Computed values

Pd2BaPAs (P4/mmm, tetragonal), +1% biaxial strain in the (001) plane; MACE-MPA-0 (machine-learned potential); volume per atom: 22.0 Å3/atom
Ag2AuBr3 (Cmcm, orthorhombic); DFT (PBEsol); volume per atom: 23.7 Å3/atom
Ga3PAsSb (Cm, monoclinic); PET-MAD-S 1.6+D3(BJ) (machine-learned potential); volume per atom: 23.3 Å3/atom
HfWO5 (Pmn21), -1% biaxial strain in the (010) plane; RPBE; hole conductivity effective mass (directional harmonic mean): 1.557 m₀
NbHfCN (R3m, rhombohedral); DFT (PBEsol); volume per atom: 11.3 Å3/atom
GaAlO3 (R3c, rhombohedral); PET-OMAD-S (machine-learned potential) (remark: without LO-TO splitting); highest Γ-point phonon frequency: 691 cm⁻¹
VO2 (P42/mnm, tetragonal), on the lattice of SnO2; DFT (LDA); elastic stiffness c44: 39.31 GPa; largest on-site spin moment: 1.113 μB
Ti5ZrN6 (C2/m, monoclinic); PET-OMat-S (machine-learned potential) (remark: without LO-TO splitting); highest Γ-point phonon frequency: 580 cm⁻¹
PbFCl-type CaFCl; PBE0@PBE; calculated minimum direct band gap: 8.214 eV
RbBSe3 (P21/c, monoclinic), +1.6% biaxial strain in the (100) plane, other dimensions held; DFT (PBEsol); conduction-band effective mass: 0.88 m₀
Na2ClBr (R-3m); DFT (PBE); static εr: 6.8
Co3LaB4O12 (R32, rhombohedral), +2% biaxial strain in the (0001) plane; hybrid DFT (HSE06); calculated energy band gap: 3.71 eV
HfSi (P63/mmc, hexagonal), at 3 GPa; DFT (PBE); lattice parameter a: 3.696 Å; lattice parameter c: 6.636 Å; crystallographic density Dx: 8.737 g/cm^3; mean nearest-neighbour distance: 2.703 Å; shortest Hf–X distance (X in the first shell): 2.703 Å; longest Hf–X distance (X = first-shell neighbor): 2.703 Å; vs measured: HfSi (FeB type, Pnma) at ambient pressure: density 10.27 g/cm³
Pb3SnF10 (Pmmm); DFT (PBE); conduction-band effective mass: 1.35 m₀
Si6Ge5Sn (P3m1, trigonal), -2% uniaxial strain along [0001]; rev-vdW-DF2; density of states within about 0.4 eV of the Fermi energy: 0.066 states/eV per atom
La2RuAlO6 (P4/mmm), at 4.5 GPa; DFT (PBE); net magnetization: 0.06 Bohr magnetons per atom
hexagonal WO3 (P6/mmm); PBE+SOC; calculated minimum direct band gap: 1.322 eV; vs measured: WO3 (P21/c): smallest direct gap 3.5 eV (direct optical gap, photoelectrochemical)
FeGa4 (Im-3m); DFT (PBEsol) (remark: doubtful); ΔHf: -0.16 eV/atom
ordered Cd0.25Hg0.25Zn0.5S (P3m1, trigonal), at 2 GPa; r2SCAN+D3(BJ); conduction-band effective mass: 0.15 m₀
ScSbSeTe2, 2D form; hybrid DFT (HSE06); calculated energy band gap: 1.54 eV
ordered MnSe0.5Te0.5 (R3m, rhombohedral), spins alternating (10-10) planes; DFT (LDA); largest on-site spin moment: 4.096 μB
wurtzite CdS (P63mc); CHGNet 0.3.0 (machine-learned potential); volume per atom: 26.2 Å3/atom; vs measured: volume 25.12 Å³/atom (diffraction)
cadmium thiogallate (Ga2CdS4); HSE06@PBE; calculated energy band gap: 2.99 eV; vs measured: band gap 3.58 eV (reflection spectra)
AgI (F-43m, cubic); hybrid DFT (HSE06); calculated minimum direct band gap: 2.511 eV; vs measured: band gap 2.8 eV (zincblende)
ordered Cd0.5Zn0.5O (P-4m2, tetragonal), +0.75% uniaxial strain along [100]; DFT (PBE); lattice parameter c: 4.924 Å; crystallographic density Dx: 6.008 g/cm^3; mean nearest-neighbour distance: 2.066 Å; shortest Cd–X distance (X in the first shell): 2.216 Å; longest Cd–X distance (X = first-shell neighbor): 2.217 Å; mean ε_trans: -0.328 %
BiSnIn4Au6 (C2/m, monoclinic); DFT (r2SCAN); density of states within about 0.4 eV of the Fermi energy: 0.375 states/eV per atom
Al2NiTi3Hf3 (Amm2, orthorhombic); MACE-MPA-0 (machine-learned potential); Hill shear modulus: 54.77 GPa; VRH Young's modulus: 143.2 GPa
Sn3Ag11NiSb (Pm, monoclinic), -3% biaxial strain in the (100) plane, other dimensions held; DFT (r2SCAN); density of states within about 0.4 eV of the Fermi energy: 0.289 states/eV per atom; strain energy: 23.60 meV atom⁻¹; average in-plane stress (tensile positive): -7.404 GPa
ScLuB2S6 (R-3, rhombohedral); hybrid DFT (HSE06); calculated energy band gap: 2.75 eV
SnInAg2 (P3m1, trigonal), -0.8% biaxial strain in the (0001) plane; PET-MAD-S 1.6 (machine-learned potential); strain energy: 0.673 meV atom⁻¹; average in-plane stress (tensile positive): -0.650 GPa
ordered GaTe0.125Se0.875 (P3m1, trigonal), -1.6% biaxial strain in the (0001) plane; PBE+D3(BJ) (remark: doubtful); conduction-band effective mass: 0.34 m₀
ordered K0.5Na0.5F (R-3m, rhombohedral); CHGNet 0.3.0 (machine-learned potential); volume per atom: 16.5 Å3/atom